HSE06 gives AuTa2 (space group No. 140) (remark: doubtful: it includes the strain energy of another functional's geometry) an enthalpy of formation of 0.11 eV atom⁻¹.
PBEsol+D3(BJ) predicts that HgLiBr3 (space group No. 12) (+1% biaxial strain in the (001) plane) has a volume per atom of 26.5 Å3/atom.
PET-OMat-S (machine-learned potential) gives ZnFe2MnN (space group No. 123) (+1% biaxial strain in the (110) plane) a volume per atom of 11.0 Å3/atom.
In experiments on unstrained AlSb (F-43m), the volume is 28.86 Å³/atom (diffraction). LDA predicts that wurtzite AlSb (space group No. 186) (-1.5% biaxial strain in the (0001) plane) has a volume per atom of 27.8 Å3/atom.